Computed values

Ni2SiO4 [Fd-3m], +0.8% biaxial strain in the (110) plane
functional: rigid-ion Morse (force field)
remark: without LO-TO splitting
highest phonon wavenumber at q = 0 (without LO–TO splitting): 881 cm^-1
experiment: unstrained Ni2SiO4 (spinel, Fd-3m): highest zone-centre phonon 849 cm⁻¹ (Raman)

Ta₄Ti₂C₃ [P31m]
functional: SevenNet-l3i5 (machine-learned potential)
remark: doubtful: the cell is unstable against strain in DFT
bulk modulus B: 206 GPa